DFT results

chalcopyrite CuInS2 (I-42d)
functional: PET-MAD-S 1.6+D3(BJ) (machine-learned potential)
cell volume per atom: 20.9 Å³/atom
experiment: volume 21.04 Å³/atom (diffraction)

SiO₂ (Pna2₁), under uniaxial strain of +3.6% in the [001] direction
functional: PBE+D3(BJ)
cell volume per atom: 14.9 Å³/atom
experiment: unstrained SiO2 (P3221): volume 12.56 Å³/atom (diffraction)

Na₂TaNbO₆ (R3), under uniaxial strain of +1.5% in the [0001] direction
functional: DFT-PBE
cell volume per atom: 12.4 Å³/atom

BaPb2C2O6F2 (R-3m), -2.25% biaxial strain in the (10-10) plane
functional: rev-vdW-DF2
cell volume per atom: 13.6 Å³/atom
experiment: unstrained BaPb2C2O6F2 (R-3m): volume 14.03 Å³/atom (293 K, diffraction)

LiFeS₂ (C2/m)
functional: DFT-PBEsol
cell volume per atom: 13.8 Å³/atom

MgZnO₂ (R3̄m)
functional: MACE-MPA-0+D3(BJ) (machine-learned potential)
cell volume per atom: 9.6 Å³/atom

Al₂B₂N₃Sb (Amm2), external pressure of 16 GPa
functional: PET-MAD-S 1.6 (machine-learned potential)
cell volume per atom: 11.0 Å³/atom

Mg3ZnO4 (R-3m), -0.5% uniaxial strain along [0001]
functional: PBE+D3(BJ)
cell volume per atom: 9.4 Å³/atom

Ti₃Nb₃Al₂C₄ (P3m1), under uniaxial strain of +1% in the [112̄0] direction
functional: PET-MAD-S 1.6 (machine-learned potential)
cell volume per atom: 13.0 Å³/atom

Ga₂NP (P4̄m2)
functional: MACE-MPA-0 (machine-learned potential)
cell volume per atom: 16.1 Å³/atom

tetragonal SrZrO₃ (I4/mcm)
functional: vdW-DF
cell volume per atom: 14.7 Å³/atom
experiment: SrZrO3 (Pnma): volume 13.79 Å³/atom (diffraction)

Sn₂GeSi₂ (R3m)
functional: DFT-PBE
cell volume per atom: 26.9 Å³/atom

LaNi2Sn2 (I4/mmm)
functional: DFT-PBEsol
cell volume per atom: 20.2 Å³/atom

La2Ag4MgTl (P4/mmm)
functional: DFT-PBE
cell volume per atom: 24.3 Å³/atom

MgZnSSe (R3m)
functional: MACE-MPA-0 (machine-learned potential)
cell volume per atom: 23.6 Å³/atom

beta-NaS (P6₃/mmc), (0001) plane strained biaxially by +1%
functional: DFT-PBEsol
cell volume per atom: 21.9 Å³/atom
experiment: unstrained NaS (R-3m): volume 26.23 Å³/atom (diffraction)

Zr₂NbN₃ (Fmmm)
functional: PET-OMat-S (machine-learned potential)
cell volume per atom: 11.8 Å³/atom

TiVC₂ (Fd3̄m)
functional: DFT-PBEsol
cell volume per atom: 9.3 Å³/atom

Rb2CaH4 (I4/mmm), -1% biaxial strain in the (110) plane
functional: DFT-PBEsol
cell volume per atom: 20.2 Å³/atom
experiment: unstrained Rb2CaH4 (I4/mmm): volume 21.57 Å³/atom (diffraction)

Hf2ZrSiO8 (I-4m2)
functional: DFT-PBEsol
cell volume per atom: 11.9 Å³/atom

HfSi₄C₅ (P3m1)
functional: DFT-PBEsol
cell volume per atom: 11.3 Å³/atom

Ga₂AlP₂N (P3m1), (112̄0) plane strained biaxially by -1.5%
functional: DFT-PBEsol
cell volume per atom: 16.7 Å³/atom

Nb₃TiO₈ (C2/m), (001) plane strained biaxially by -3%
functional: DFT-PBE
cell volume per atom: 11.4 Å³/atom

Cd₂SeTe (R3m), (0001) plane strained biaxially by -1.5%
functional: DFT-PBE
cell volume per atom: 32.4 Å³/atom